Task: estimate the PBE result for orthorhombic vanadium nickel boride V₂NiB₂ in No. 58.
Answer: net magnetic moment 0.00 μB/atom

Q: What does r2SCAN0 give for Cs4Na2SbP in P-6m2?
A: The computed smallest direct gap is 1.759 eV.

Task: estimate the PET-OMAD-S (machine-learned potential) result for CaLaAuZn in F-43m.
Answer: volume 24.4 Å³/atom

Task: estimate the r²SCAN result for orthorhombic LiAgScAlSe₄ in No. 39.
Answer: formation energy -1.15 eV/atom

Task: estimate the rVV10 result for B2Sb4N3P3 in P3m1.
Answer: formation energy 0.56 eV/atom

Q: What does PBEsol give for tetragonal Li-Ni-Al compound LiNi₂Al in No. 123?
A: The elastic constant C13 is 91.88 GPa, the elastic constant C33 is 130.2 GPa, the elastic constant C44 is 89.87 GPa and the Poisson's ratio (Hill average) is 0.303.

Task: estimate the r²SCAN result for In3TiCu2O6 in C2/m.
Answer: density of states within about 0.4 eV of the Fermi level 0.184 states/eV per atom

Task: estimate the HSE06 result for monoclinic ordered Na₂Al₀.₅Ga₀.₅F₅ in No. 12 ([100]–[010] shear strain: +1.8%).
Answer: computed band gap 8.16 eV

Task: estimate the SCAN result for tetragonal ordered In₀.₅Ga₀.₂₅Al₀.₂₅Se in No. 82 (fixed In₂GaAlS₄ cell).
Answer: computed smallest direct gap 1.651 eV

Q: What does vdW-DF-cx give for tetragonal Cu-Mo-Fe-Pt compound CuMoFe₂Pt₄ in No. 123 ((001) biaxial strain, ε = -0.75%)?
A: The density of states within about 0.2 eV of the Fermi level is 0.666 states/eV per atom, the spin polarisation near the Fermi level is -9.71 % and the largest spin moment on one atom is 2.829 μB.

Task: estimate the PBEsol result for cubic thallium tin fluoride Tl₂SnF₆ in No. 225.
Answer: bulk modulus 21 GPa

Q: What does revTPSS give for orthorhombic AlWTiHf₂N₅ in No. 44 (+2% [010] uniaxial strain)?
A: The density of states within about 0.2 eV of the Fermi level is 0.372 states/eV per atom.

Q: What does MN12-SX give for W in Fd-3m (+2.25% biaxial strain in the (001) plane)?
A: The computed band gap is 0.00 eV.
When unstrained W (Im-3m) is measured, the band gap is 0 eV (a metal, no gap).

Q: What does PBEsol+SOC give for tetragonal chromium manganese gold nitride CrMn₂AuN in No. 123?
A: The net magnetic moment is 1.49 μB/atom.

Q: What does PBEsol give for tetragonal Ta-Hf compound TaHf₇ in No. 139 (remark: doubtful: the cells may differ in a second way, such as a distortion that only some of them made, so their differences needn't come from the stated change)?
A: The formation energy is 0.14 eV/atom.

Task: estimate the PBEsol result for orthorhombic Fe-In-Sn-Pb compound Fe₆In₂SnPb₃ in No. 44 (at 3 gigapascals) (remark: not the ground state).
Answer: net magnetic moment 0.89 μB/atom

Task: estimate the r²SCAN result for tetragonal Ge₂CdBi₂ in No. 139.
Answer: lowest optical phonon at the zone centre (negative if imaginary) -48.77 cm⁻¹

Q: What does PET-MAD-S 1.6 (machine-learned potential) give for CaYCu2Sn2 in P-3m1?
A: The lowest optical phonon at the zone centre (negative if imaginary) is -46.96 cm⁻¹.

Task: estimate the r2SCAN+rVV10 result for trigonal CdSiS in No. 156.
Answer: formation energy -0.02 eV/atom

Q: What does PBEsol give for cubic Pt-Fe compound PtFe₁₅ in No. 221 (uniaxial [001] strain of +1%, laterally clamped)?
A: The density of states within about 0.4 eV of the Fermi level is 0.898 states/eV per atom, the spin polarisation near the Fermi level is 15.65 %, the largest spin moment on one atom is 2.387 μB, the energy relative to the unstrained cell is 0.733 meV/atom and the uniaxial stress, positive in tension is 2.649 GPa.

Task: estimate the r2SCAN+D3(BJ) result for monoclinic C₆H₄S₄ in No. 14 (at 4.5 gigapascals).
Answer: volume 11.3 Å³/atom
Experimentally, C6H4S4 (P21/c) at ambient pressure has a volume of 13.96 Å³/atom (150 K, diffraction).

Q: What does TM give for trigonal nickel platinum oxide NiPtO₄ in No. 164 (-1% [0001] uniaxial strain)?
A: The computed smallest direct gap is 0.579 eV.

Q: What does r²SCAN give for Hg2Cd6S7Se in P3m1 (+1% biaxial strain in the (11-20) plane)?
A: The energy relative to the unstrained cell is 1.101 meV/atom and the mean in-plane stress, positive in tension is 0.778 GPa.

Q: What does PBEsol give for trigonal Cd₅HgS₄Se₂ in No. 156?
A: The volume is 26.1 Å³/atom.

Task: estimate the r²SCAN result for trigonal Sb₃GaN₄ in No. 156.
Answer: density 5.367 g/cm³, mean distance to the nearest neighbour 2.071 Å, lattice constant a 3.242 Å, lattice constant c 16.69 Å and mean distance from the Sb site to its 4 nearest neighbours 2.411 Å

Q: What does BEEF-vdW give for rutile VO₂ (uniaxial [110] strain of +3%, laterally clamped)?
A: The density of states within about 0.2 eV of the Fermi level is 0.543 states/eV per atom, the spin polarisation near the Fermi level is 99.00 % and the largest spin moment on one atom is 1.118 μB.

Task: estimate the LAK result for monoclinic strontium tin ruthenium oxide Sr₂SnRuO₆ in No. 12 (remark: doubtful: it includes the strain energy of another functional's geometry).
Answer: formation energy -2.31 eV/atom

Task: estimate the HSE06 result for monoclinic lanthanum tin lead oxide La₄SnPbO₁₀ in No. 10 (uniaxial [010] strain of +4.5%, laterally clamped).
Answer: computed smallest direct gap 2.466 eV, hole mass (harmonic mean over directions) 1.846 m_e, energy relative to the unstrained cell 25.31 meV/atom and uniaxial stress, positive in tension 12.47 GPa

Task: estimate the HSE12s result for Mn3Co3Ni2 in Immm (+3% biaxial strain in the (100) plane, other dimensions held).
Answer: net magnetic moment 2.31 μB/atom

Q: What does PBEsol give for Sc3AlGaN5 in Imm2 (remark: doubtful)?
A: The static dielectric constant is 86.1.

Task: estimate the SevenNet-0 (machine-learned potential) result for tetragonal Ta-Cr compound Ta₂Cr₃ in No. 139.
Answer: bulk modulus 228 GPa

Q: What does HSE06 give for orthorhombic Hf-Ti-Ga compound HfTi₂Ga₄ in No. 71 (remark: without LO-TO splitting)?
A: The highest zone-center phonon frequency is 290 cm-1.